Simulation summary

[r2SCAN] WPd4Cu (Pmmm): volume per atom = 14.4 Å³ per atom
[r2SCAN] Li2PdH5 (Cmcm): volume per atom = 9.1 Å³ per atom
[r2SCAN] Mg5PdIn2 (I4/mmm): volume per atom = 20.4 Å³ per atom
[r2SCAN+rVV10] C12H12N2S2 (P2_1/c): volume per atom = 9.8 Å³ per atom
[r2SCAN+rVV10] TlSbSeS (P-1): volume per atom = 28.2 Å³ per atom
[r2SCAN] trimanganese silicide (I4/mmm): volume per atom = 12.0 Å³ per atom; vs experiment: Mn3Si (Fm-3m): volume 11.71 Å³/atom (diffraction)
[r2SCAN] BaPt2InSn (P4/nmm): volume per atom = 24.4 Å³ per atom
[r2SCAN] Ta5Mo4 (I4/mmm): volume per atom = 16.8 Å³ per atom
[r2SCAN] Na3Pt4Ge4 (I-43m): volume per atom = 20.2 Å³ per atom
[r2SCAN] Hf2SnB (R-3m): volume per atom = 18.7 Å³ per atom
[r2SCAN] HfZrRh2 (Cmcm): volume per atom = 17.8 Å³ per atom
[r2SCAN] orthorhombic MnNiGe (Pnma): volume per atom = 13.2 Å³ per atom
[r2SCAN+rVV10] TlPbYCl6 (P-31c): volume per atom = 32.4 Å³ per atom
[r2SCAN+U+rVV10] CsYFe2Cl8 (P-1): volume per atom = 27.5 Å³ per atom
[r2SCAN] cubic Laves phase LaOs2: volume per atom = 19.2 Å³ per atom; vs experiment: volume 19.29 Å³/atom (diffraction)
[r2SCAN+U+rVV10] Ag2PbMnBr8 (P2/m): volume per atom = 28.5 Å³ per atom